Computed values

| Compound | Space group | Case | Method | Result | lab value |
|---|---|---|---|---|---|
| WVC2 | P-6m2 | - | r²SCAN | bulk modulus B0 343 GPa | - |
| hexagonal AuScGe | P6_3mc, #186 | +1% biaxial strain in the (0001) plane | GGA-PBE | average volume per atom 19 Å³ per atom | unstrained AuScGe (P63mc): volume 18.34 Å³/atom (diffraction) |
| trigonal In3Pt2 | P-3m1, #164 | - | GGA-PBEsol | ΔHf -0.5 eV/atom | - |
| cubic Ta | Im-3m, #229 | at 4 GPa | GGA-PBEsol | elastic modulus C44 78.84 GPa; ν_VRH 0.354; polycrystalline P-wave velocity 4.300 km s⁻¹; aggregate shear-wave velocity VS 2.044 km s⁻¹; ΘD (elastic) 264.4 K | Ta (Im-3m) at ambient pressure: Poisson's ratio 0.35 (annealed), longitudinal speed of sound 4.16 km/s (300 K, Hill average of single-crystal elastic constants), transverse speed of sound 2036 m/s (293 K), Debye temperature 247 K; Ta (bcc, Im-3m) at ambient pressure: C44 82.5 GPa (298 K) |